In experiments on TaLuO4 (P2/c), the volume is 11.92 Å³/atom (diffraction). DFT-PBEsol gives M'-TaLuO4 (space group P2/c, #13) an average volume per atom of 11.5 Å³/atom.

DFT-PBEsol gives FeZrRbAs2 (space group I-4m2, #119) a lattice constant a of 4.196 Å, a cell length c of 14.37 Å, a D_calc of 5.021 g/cm³, a mean distance to the closest neighbouring atom of 2.786 Å and a shortest interatomic distance d_min of 2.574 Å.

DFT-r2SCAN predicts that the (1 1 0) surface of H4FeO2Cl2 (space group C2/m, #12) (5.8 Å thick layer) has a highest spin moment of any atom of 3.634 μB.

DFT-PBE gives the (100) surface of LiYAlSi2 (space group Imm2) (6.0 Å film) a surface energy per unit area of 1.05 J/m^2.